DFT results

compound  space group  case  functional  remark  result  measured
KZnP  P63/mmc  (11-20) surface, 10.1 Å film  HSE06  -  E<sub>vac</sub> − E<sub>VBM</sub> 4.3 eV  -
Ba<sub>3</sub>Fe<sub>2</sub>InO<sub>9</sub>  P-3m1  V<sub>Ba</sub> (q = 0) center (site 1 of 2), supercell of 30 atoms  r²SCAN  doubtful  spin polarization near the Fermi level -18.21 %  -
ScBiO<sub>3</sub>  Pnma  -  PET-OMAD-S (machine-learned potential)  -  V/N 13 A^3/atom  ScBiO3 (C2): volume = 13.73 Å³/atom (diffraction)
Mo<sub>2</sub>GaC MAX phase  P6<sub>3</sub>/mmc  Hf<sub>Mo</sub> center, 1 of 16 replaced  r²SCAN  -  a 3.072 angstrom; length of lattice vector c 13.10 angstrom; average distance from the dopant site to its 3 nearest neighbors 2.199 angstrom; atomic volume change ΔΩ/Ω<sub>0</sub> 1.094 %  -